DFT results

At the r²SCAN+rVV10 level, GaGe2As (#122) shows a volume of 22.9 A^3/atom.

According to HSE06, La2GeH2 (#164) has a volume of 22.3 A^3/atom.

At the r²SCAN+rVV10 level, NbCu3Te2S2 (#35) shows a volume of 22.9 A^3/atom.

At the r²SCAN level, MnZr6Te2 (#189) shows a volume of 21.6 A^3/atom.

As measured, Sn2Au2Ba (P4/nmm) has a volume of 25.76 Å³/atom (273 K, diffraction). At the r²SCAN level, Sn2Au2Ba (#129) shows a volume of 26.3 A^3/atom.

According to r²SCAN+rVV10, normal spinel magnesium indate has a volume of 12.7 A^3/atom.

According to r²SCAN, In2Sr3P4 (#58) has a volume of 27.1 A^3/atom.

According to r²SCAN+rVV10, Ti8C3N4 (#12) has a volume of 10.3 A^3/atom.

According to r²SCAN, MoCa6O8 (#225) has a volume of 14.1 A^3/atom.

Measurements on Cd(C6H6PO2)Cl·H2O (C2/c) find a volume of 11.03 Å³/atom (diffraction). At the r²SCAN+rVV10 level, Cd(C6H6PO2)Cl·H2O (#15) shows a volume of 10.7 A^3/atom.

At the r²SCAN level, Ru2Ta (#139) shows a volume of 15.4 A^3/atom.

At the r²SCAN level, Pd4La3 (#148) shows a volume of 23.5 A^3/atom.

At the r²SCAN+rVV10 level, InSbSe (#62) shows a volume of 29.5 A^3/atom.

According to rev-vdW-DF2, BiSe4S (#10) has a volume of 24.6 A^3/atom.

Experimentally, Rh3Te2 (Cmcm) has a volume of 17.70 Å³/atom (diffraction). According to vdW-DF3-opt2, Rh3Te2 (#63) has a volume of 18.1 A^3/atom.

In the lab, Zn3Cu2Ce (P6/mmm) shows a volume of 16.45 Å³/atom (diffraction). According to r²SCAN, Zn3Cu2Ce (#191) has a volume of 16.4 A^3/atom.

According to r²SCAN, Sn3InY2 (#65) has a volume of 25.9 A^3/atom.

At the r²SCAN level, 2H-AlAuO2 shows a volume of 11.1 A^3/atom.

At the r²SCAN level, NaP5 (#62) shows a volume of 21.1 A^3/atom.

According to r²SCAN+rVV10, Pt7Rh2 (#12) has a volume of 14.8 A^3/atom.

At the r²SCAN level, AuHgS (#12) shows a volume of 24.9 A^3/atom.

In the lab, PbSb2O6 (P-31m) shows a volume of 14.54 Å³/atom (diffraction). According to r²SCAN, rosiaite-type lead metaantimonate has a volume of 14.8 A^3/atom.

At the r²SCAN+rVV10 level, Sc2TiO5 (Cmcm) shows a volume of 12.4 A^3/atom.

At the r²SCAN+rVV10 level, Nb3P2 (#62) shows a volume of 15.8 A^3/atom.